When HgGa4Sb4Te (R3m) (+2% uniaxial strain along [11-20]) is calculated with r²SCAN (remark: doubtful: differences from other cells or methods may come from unequal k-meshes, smearings or other settings), the lowest zone-center optical phonon frequency (negative if imaginary) is 20.93 cm^-1.

When F (#64) is calculated with LDA (remark: doubtful: it relaxed to a cell whose proportions differ from the given one's by over 8%; without LO-TO splitting), the ω_max(Γ) is 958 cm^-1.

When Zr5Zn (#189) is calculated with OFR2, the V/N is 21.3 Å³ per atom.

When Cs2AgRhCl6 (#225) is calculated with PET-MAD-S 1.6 (machine-learned potential), the aggregate compressional wave velocity V_P is 3.603 km s⁻¹, the speed of sound (shear waves, polycrystal) is 1.935 km s⁻¹ and the θ_D^el is 215.7 K.

We ran r2SCAN+SOC on Al2Cu (#15) and found that its V/N is 14.3 Å³ per atom. Experimentally, Al2Cu (I4/mcm) has a volume of 14.96 Å³/atom (diffraction).

We ran r²SCAN on BaCrNiAs2 (#119) ((100) biaxial strain, ε = +3.6%) (remark: doubtful; without LO-TO splitting) and found that its ω_max(Γ) is 272 cm^-1.

When L12 PtCo3 is calculated with LDA, the bulk modulus B is 260 GPa.

When Ti3AlN (#127) is calculated with HSE06, the N(E) within ~0.4 eV of E_F is 0.569 states/eV per atom.